crystal  symmetry  system  experiment  method  remark  result
Cu1 O8 Sb2 Sr2  C2/m  -  -  MACE-MPA-0 (machine-learned potential)  -  ΔEf -1.82 eV per atom
S1 Se3 Zn4  Pm  -  -  Stillinger-Weber (force field)  -  mean atomic volume 22.1 Å³ per atom
MnRu2Ga  R-3m  +1.5% biaxial strain in the (10-10) plane  -  r²SCAN  -  N(E) within ~0.4 eV of EF 0.570 states/eV per atom; largest single-site spin moment (m_max) 3.155 μ_B; strain energy per atom 8.310 meV per atom; avg. in-plane stress (+ = tension) 6.443 GPa
Ba3 Sn5  Cmcm  +3% biaxial strain in the (001) plane  -  r²SCAN  -  longest Ba–X distance (X = first-shell neighbor) 4.050 Å; strain along the (001) plane normal -1.421 %
Ca2H3Br  P-3m1  +1.6% uniaxial strain along [0001], other dimensions held  -  LDA  -  computed smallest direct gap 1.560 eV
Cr1 N4 Ti2 Zr1  R3m  -  -  OFR2  doubtful: it includes the strain energy of another functional's geometry  ΔEf -1.63 eV per atom
Bi2 Sb6 Sn3  R3m  at 2 GPa  -  r²SCAN  -  N(E) within ~0.4 eV of EF 0.367 states/eV per atom
H6 Mg1 Pb1 Sr1  P3m1  +1.2% shear strain between [0001] and [1-100]  -  SCAN0  -  computed energy band gap 3.06 eV
Cd1 Hg2 Se3  F222  -  -  LDA  doubtful: the k-mesh, or the interpolation on it, may be too coarse  N(E) within ~0.2 eV of EF 0.292 states/eV per atom
Ge1 Hf1 N1 Sc6  F4̄3m  -  -  r²SCAN  -  N(E) within ~0.2 eV of EF 0.987 states/eV per atom
Fe2Co2Pd3  R3m  -  -  SOGGA  doubtful: it includes the strain energy of another functional's geometry  ΔEf 0.08 eV per atom
C6H16I2N2Pd  C2/c  at 2 GPa  -  HSE06  -  computed smallest direct gap 2.648 eV; directionally averaged hole effective mass (harmonic mean) 1.575 m0
Be4 Cd1 S3 Te2  Imm2  +3.38% shear strain between [001] and [100]  -  r²SCAN  -  directionally averaged hole effective mass (harmonic mean) 0.456 m0; strain energy per atom 3.378 meV per atom; shear stress component 1.635 GPa
Mg5Y  C2/m  -  -  MEAM (force field)  doubtful: it relaxed to a cell whose proportions differ from the given one's by over 8%  relative energy vs. the Cmmm polymorph 11.60 meV per atom
Cs1 Ir1 S2  R3m  -  -  r²SCAN+rVV10  -  directionally averaged hole effective mass (harmonic mean) 0.910 m0
Ag1 Li1 Sc2 Se4  I4̄  -  -  MACE-MPA-0 (machine-learned potential)  -  GH 8.46 GPa; Young's modulus (Voigt–Reuss–Hill average) 23.38 GPa; elastic tensor component C11 39.68 GPa; elastic tensor component C12 28.73 GPa; elastic tensor component C13 29.70 GPa; elastic tensor component C33 40.33 GPa
Al1 Mo1  C2/m  -  -  r²SCAN  -  N(E) within ~0.2 eV of EF 0.580 states/eV per atom; GH 78.23 GPa; Young's modulus (Voigt–Reuss–Hill average) 205.2 GPa; Poisson's ratio (Hill) 0.311; speed of sound (longitudinal, polycrystalline) 6.522 km s⁻¹; S-wave velocity of the polycrystalline material 3.414 km s⁻¹
Co1 Ni2 Si2  I4/mmm  on the lattice of WNi2Si2  -  PBEsol+SOC  -  magnetic moment 0.18 Bohr magnetons per atom
Y3CoC4  C2/m  -  -  r²SCAN+rVV10  -  N(E) within ~0.2 eV of EF 0.254 states/eV per atom
Ge1 Mg3 P6 Si2  C2  -  -  r²SCANh  -  computed energy band gap 1.36 eV
Mn2 P2 Zr1  I4/mmm  -  -  BLYP  -  N(E) within ~0.2 eV of EF 0.784 states/eV per atom
Cd4 Mg1 Se4 Te2 Zn1  Pmm2  at 3 GPa  -  MACE-MPA-0 (machine-learned potential)  -  mean atomic volume 28.8 Å³ per atom
Cu3N  Pm-3m  +0.8% biaxial strain in the (110) plane  unstrained Cu3N (Pm-3m): volume 13.87 Å³/atom (diffraction)  r²SCAN  -  mean atomic volume 13.7 Å³ per atom
Ba2 Pb1 Te3  P3̄m1  +1% biaxial strain in the (0001) plane  -  HSE06  -  lattice constant a 4.909 Å; lattice constant c 11.77 Å; density ρ 5.847 g/cm³; average nearest-neighbor distance ⟨dNN⟩ 3.422 Å; shortest Te nearest-neighbour distance 3.344 Å; longest Te–X distance (X = first-shell neighbor) 3.503 Å